Calculated properties

orthorhombic CsSmTe3Zn (Cmcm) was studied in the free ion's multiplets, where its effective magnetic moment of the free f ion at room temperature equals 1.6 Bohr magnetons.
Within r2SCAN, monoclinic CsO6ReSr2 (P21/m) is found to have a computed bandgap of 2.20 eV.
Within r2SCAN, orthorhombic CaHfLu2O6 (Pmn21) (no spin) is found to have a computed smallest direct gap of 2.99 eV.
orthorhombic C4CuRbSr (Pmm2) was studied in HSE06, where its computed bandgap equals 1.63 eV.
Within HSE06, orthorhombic Cu3I3N2 (Pmma) is found to have a computed smallest direct gap of 2.68 eV.
orthorhombic AsGaTeZn (Pmn21) was studied in r2SCAN with spin-orbit coupling, where its r2SCAN spin splitting at the conduction band minimum equals 0.000 meV, its r²SCAN conduction-band-edge Rashba constant equals 0.05 eV Å, its fraction of the CBM spin texture along a single axis (r2SCAN) equals 52 %, its overall single-axis fraction of the CBM spin texture (r2SCAN) equals 52 % and its valley splitting at the valence band maximum (r2SCAN) equals 0.000 meV.
Within r2SCAN, tetragonal BaMgO4Ti (I-4) is found to have a net magnetization of 0.00 μ_B/atom.
Within PBEsol, monoclinic NO3PbTl (C2/m) is found to have a computed bandgap of 1.44 eV.
Within r2SCAN, trigonal C2LuMn2 (P-3m1) is found to have a max. atomic moment of 1.84 Bohr magnetons, a volume magnetization μ0M of 0.00 T, a spin polarization ratio at the Fermi energy (absolute value) of 0.0 % and an E(lowest non-FM order) − E(FM) of -34 meV per magnetic atom.
Within r2SCAN+U, FeTi2VO7 (P-1) is found to have a ΔEf of -2.74 eV atom⁻¹.
When HgCl (I4/mmm) is measured, the volume is 27.35 Å³/atom (diffraction). Within rev-vdW-DF2, calomel (mercurous chloride) is found to have a V/N of 27.9 A^3/atom.
orthorhombic HgPb3S4 (Amm2) was studied in PBEsol, where its net magnetization equals 0.00 μ_B/atom.
Within r2SCAN+U, monoclinic Cr3GaLi4O8 (P2/m) is found to have a ΔEf of -2.37 eV atom⁻¹.
orthorhombic Al2LaRh (Cmcm) was studied in r2SCAN, where its ρ equals 5.94 g cm⁻³, its cohesive energy equals 4.98 eV atom⁻¹ and its total DOS at the Fermi energy equals 0.508 per eV per atom.
Within PBE, cubic P (phosphorus) (Pm-3m) is found to have a net magnetization of 0.00 μ_B/atom.
rhombohedral Rh2Ru2Sn4Ti3 (R-3m) was studied in r2SCAN, where its net magnetization equals 0.00 μ_B/atom.
tetragonal Al3FeRh4 (I4/mmm) was studied in r2SCAN, where its ΔEf equals -0.94 eV atom⁻¹.
rhombohedral B8TaW (R3m) was studied in r2SCAN, where its V/N equals 8.2 A^3/atom.
cubic BLu2Rh6 (Fm-3m) was studied in r2SCAN, where its ΔEf equals -0.81 eV atom⁻¹.
tetragonal Mn2O6Pt (P42/mnm) was studied in r2SCAN, where its max. atomic moment equals 2.39 Bohr magnetons, its volume magnetization μ0M equals 0.00 T and its E(lowest non-FM order) − E(FM) equals -61 meV per magnetic atom.
Within r2SCAN, monoclinic KOTl (C2/m) is found to have a ρ of 6.12 g cm⁻³, an E_hull (compound itself excluded from the hull) of -107 meV/atom and a cohesive energy of 3.03 eV atom⁻¹.
monoclinic NiO5PV (C2/c) was studied in a test of r2SCAN+U's magnetic order (no splitting calculated), where its HSE06-calculated average altermagnetic (AM) splitting of opposite-spin bands equals 0.000 eV.
NbRuIrSi (Cmc21) was studied in r2SCAN, where its V/N equals 14.6 A^3/atom.
Within r2SCAN+U, Cs2CrI4Br (I4mm) is found to have a computed smallest direct gap of 0.95 eV.